Within DFT-HSE06, a neutral Tl vacancy in IO$_{3}$Tl (No. 160) (supercell of 45 atoms) (remark: doubtful: a missing or small moment may come from starting with too little spin, or none) is found to have a calculated widest gap near the Fermi level of 2.846 eV and a calculated gap between filled and empty levels of 0.000 eV.

Within B1WC, β-InSe (P63/mmc) is found to have a calculated widest gap near the Fermi level of 1.240 eV and a calculated gap between filled and empty levels of 1.240 eV. Experiment gives it a band gap of 1.27 eV (300 K, optical absorption).

Within SOGGA11, La2ZnTiO6 (P21/c) is found to have a calculated widest gap near the Fermi level of 3.109 eV and a calculated gap between filled and empty levels of 3.109 eV. As measured, La2ZnTiO6 (P21/c) has a band gap of 3.9 eV (powder, diffuse reflectance).

A neutral O vacancy (site 3 of 3) in beta-Ni$_{2}$O$_{7}$P$_{2}$ (supercell of 33 atoms) was studied in N12 (remark: not the ground state), where its calculated widest gap near the Fermi level equals 0.475 eV and its calculated gap between filled and empty levels equals 0.475 eV.

Sb substituting for Te in Ag2Al2Se3Te (C2) (1 in 4) was studied in MN15-L (remark: doubtful), where its calculated widest gap near the Fermi level equals 0.833 eV.

Within DFT-HSE06, Na incorporated on the Al sublattice (site 1 of 2) in Al$_{2}$CaO$_{4}$ (No. 11) (1 of 8 replaced) is found to have a calculated widest gap near the Fermi level of 4.890 eV, a calculated gap between filled and empty levels of 0.179 eV, a net spin moment of the cell of 2 μB and a largest spin moment on one atom of 0.584 μB.

Within LMBJ, a neutral As-on-In antisite in InAlAsSb (P3m1) (36-atom cell) is found to have a calculated widest gap near the Fermi level of 0.465 eV and a calculated gap between filled and empty levels of 0.465 eV.

Within B3PW91, As$_{2}$CoHfY (No. 186) (remark: doubtful) is found to have a calculated widest gap near the Fermi level of 0.628 eV and a calculated gap between filled and empty levels of 0.628 eV.